First-principles data

- tetragonal barium platinum silicide BaPtSi₃ (I4mm, tetragonal): HSE06 (remark: doubtful: differences from other cells or methods may come from unequal k-meshes, smearings or other settings; without LO-TO splitting) highest Γ-point phonon frequency 350 cm^-1
- rhombohedral GaAl₆P₄As₃ (R3m, rhombohedral): r²SCAN cell volume per atom 21.5 A^3/atom
- orthorhombic Rh-Pd compound RhPd₃ (Cmmm, orthorhombic): PET-OMat-S (machine-learned potential) B_0 179 GPa
- trigonal Ga₂In₄Se₅S (P3m1, trigonal), -1.2% axial strain in the [11̄00] direction: r2SCAN+D3(BJ) harmonic mean of the directional hole effective masses 0.275 m_e, energy difference ΔE with respect to the unstrained lattice 0.915 meV atom⁻¹, uniaxial stress σ (positive in tension) -0.847 GPa
- tetragonal Li₂AgAsTe₄ (I4̄2m, tetragonal): r²SCAN calculated bandgap energy 0.42 eV
- Cu3AgAl3 (P1), P1 order with 42% unlike pairs: r²SCAN mass per unit volume 6.559 g cm⁻³, average nearest-neighbor distance ⟨d_NN⟩ 2.580 angstrom, unit-cell edge length a 5.944 angstrom, unit cell dimension b 6.005 angstrom, length of lattice vector c 6.043 angstrom
- triclinic lithium lead manganese chloride Li₂PbMnCl₆ (P1̄, triclinic), parallel (FM) spin order: HSE06+SOC calculated bandgap energy 3.74 eV
- triclinic C₁₀H₈Cl₂CuI₂N₂ (P1̄, triclinic), +0.5% axial strain in the [100] direction: r2SCAN+D3(BJ) unit-cell edge length a 4.057 angstrom, unit cell dimension b 8.327 angstrom, length of lattice vector c 10.08 angstrom, mass per unit volume 2.693 g cm⁻³, average nearest-neighbor distance ⟨d_NN⟩ 1.342 angstrom, minimum distance from C to its nearest neighbors 1.081 angstrom; vs measured: C10H8Cl2CuI2N2 (P-1): a = 4.01, b = 8.489, c = 10.14 Å (single crystal, 120 K, single-crystal X-ray diffraction, on the paper's own axes)
- tetragonal Hf-Os-Co compound Hf₅Os₄Co (P4/mmm, tetragonal), (001) plane strained biaxially by +3%, remaining dimensions unchanged: r²SCAN (remark: doubtful) average DOS within approximately ±0.2 eV of the Fermi level 0.298 states/eV per atom
- LiO2I (P42/ncm): BEEF-vdW electron band mass 1.03 m_e
- orthorhombic barium bismuth tantalum oxide Ba₂BiTaO₆ (Pmm2, orthorhombic), -1% axial strain in the [010] direction: PBEsol unit-cell edge length a 4.042 angstrom, unit cell dimension b 7.881 angstrom, length of lattice vector c 5.445 angstrom, mass per unit volume 7.280 g cm⁻³, average nearest-neighbor distance ⟨d_NN⟩ 2.125 angstrom, minimum distance from Bi to its nearest neighbors 2.210 angstrom
- rhombohedral bismuth ferrite (R3c, rhombohedral): r²SCAN (remark: not the ground state; doubtful: it includes the strain energy of another functional's geometry) ΔH_f -1.32 eV atom⁻¹